Calculated properties

ZnAl2HfN4 in Pm by rev-vdW-DF2 (remark: doubtful: it includes the strain energy of another functional's geometry) -> formation energy per atom -1.33 eV atom⁻¹
Ti6VAl5 in P2/m by WC (remark: doubtful: it includes the strain energy of another functional's geometry) -> formation energy per atom -0.34 eV atom⁻¹
Al2SeS, atomically thin sheet by GGA-PBEsol -> directional harmonic mean hole mass ⟨1/m_h*⟩⁻¹ 2.458 m0
NbPt2S3Se3 in Cm by rev-vdW-DF2 -> mass density 7.539 g cm⁻³, mean distance to the closest neighbouring atom 2.443 Å, length of lattice vector a 12.41 Å, length of lattice vector b 3.569 Å, c lattice constant 8.417 Å, β angle of the conventional unit cell 105.3 °
BeHgC2N4 in C222 by HSE12 -> theoretical band gap E_g 3.08 eV
CrB-type YSi by WC -> volume per atom 21.1 Å^3/atom
As2S7 in P-1, lattice fixed to that of P2S7 by HSE06+D3(BJ) -> theoretical min. direct gap 2.115 eV
Eu2H3Cl in P-3m1, biaxial ε_∥ = +1.6%, (0001) plane by GAM -> volume per atom 18.0 Å^3/atom
Hf3VCo4 in P4/mmm by HSE -> total magnetic moment per atom 0.64 μ_B/atom
cubic double perovskite Sr2AlTaO6, [110] axis strained uniaxially by +1% by GGA-PBEsol -> volume per atom 11.9 Å^3/atom
Ag6Cu in R-3 by GGA-PBEsol -> N(E) within ~0.2 eV of E_F 0.265 states/eV per atom, G_VRH 30.62 GPa, Young's modulus (Voigt–Reuss–Hill average) 84.85 GPa, elastic stiffness constant C11 178.0 GPa, elastic stiffness constant C12 101.8 GPa, elastic stiffness constant C13 89.46 GPa
YPdMn in Pmma by PBEsol+SOC (remark: not the ground state; doubtful) -> N(E) within ~0.2 eV of E_F 0.790 states/eV per atom
Mg2SnSiAs4 in I-4 by BLYP+D3(BJ) -> directional harmonic mean hole mass ⟨1/m_h*⟩⁻¹ 0.251 m0
HfVS3Se in Pm by r²SCAN (remark: doubtful: it includes the strain energy of another functional's geometry) -> formation energy per atom -1.31 eV atom⁻¹
ZrCo2Sb in P63/mmc by r²SCAN -> mass density 8.872 g cm⁻³, mean distance to the closest neighbouring atom 2.570 Å, length of lattice vector a 4.156 Å, c lattice constant 8.279 Å, mean Co-site bond distance (CN = 11) 2.701 Å
Pb2Hf2ZrO8 in C2/m, pressure: 15 GPa by HSE -> theoretical band gap E_g 4.27 eV
NiV2O6 in Cmmm by r²SCAN -> mass density 4.889 g cm⁻³, mean distance to the closest neighbouring atom 1.841 Å, length of lattice vector a 6.301 Å, length of lattice vector b 6.431 Å, c lattice constant 8.601 Å, mean V-site bond distance (CN = 6) 1.880 Å
NaYIn2Cl6 in R3 by HSE -> theoretical min. direct gap 4.711 eV
C3H6N8 in P-1 by HSE06+D3(BJ) -> theoretical band gap E_g 5.26 eV
C6H14N8NiO2 in P2_1/c, pressure: 4 GPa by r2SCAN+rVV10 -> length of lattice vector a 5.097 Å, length of lattice vector b 6.434 Å, c lattice constant 13.98 Å, mass density 2.095 g cm⁻³, mean distance to the closest neighbouring atom 1.165 Å, minimum first-shell distance around H 1.013 Å [lab value: C6H14N8NiO2 (P21/c): a = 5.438, b = 6.677, c = 15.437 Å (single crystal, 100 K, single-crystal X-ray diffraction, on the paper's own axes)]
Zr3Pd3Al2Ga in Amm2, 50% unlike-species pairs, Amm2 ordering by r²SCAN -> reflectivity at 589 nm 57.27 %, real refractive index (589 nm) 3.720, k at 589 nm 3.542, real refractive index (193 nm) 1.416, k at 193 nm 2.011
Pb3Cd2Se2Te3 in Immm by OFR2 -> theoretical band gap E_g 0.36 eV
Al2SeSCl2 in Pm, +2.4% uniaxial strain along [010] by rev-vdW-DF2 -> volume per atom 24.9 Å^3/atom
Nb2VPt in P4_2/mmc, AFM, alternating (001) planes by HSE -> theoretical band gap E_g 0.00 eV
B19 TiPd in Pmma, [001] axis strained uniaxially by -1% by rev-vdW-DF2 -> theoretical band gap E_g 0.00 eV
YScAu2Sn2 in P3m1 by PET-MAD-S 1.6 (machine-learned potential) -> elastic stiffness constant C44 46.96 GPa, ν_H 0.282, polycrystalline P-wave velocity 3.833 km/s, polycrystalline shear wave velocity 2.111 km/s, Debye temperature Θ_D from the average sound velocity 248.0 K
Ca2FeMoO6 in P4/mmm by vdW-DF -> total magnetic moment per atom 0.33 μ_B/atom [lab value: Ca2FeMoO6 (monoclinic double perovskite, P21/c): saturation moment per atom = 0.37 μB (ceramic, SQUID magnetometry)]
Sc3CoPt2 in P4/mmm, pressure: 4 GPa by GGA-PBEsol -> volumetric change -2.642 %
HfPt2P2 in P-3m1 by WC -> N(E) within ~0.2 eV of E_F 0.494 states/eV per atom
SrB2PtO6 in R-3 by r²SCAN -> m_e* 2.36 m0
Ga2Al4N3As3 in Cm, [010] axis strained uniaxially by -1% by r²SCAN -> volume per atom 15.9 Å^3/atom
BaBiAsO6 in P312 by GGA-PBEsol -> theoretical band gap E_g 1.70 eV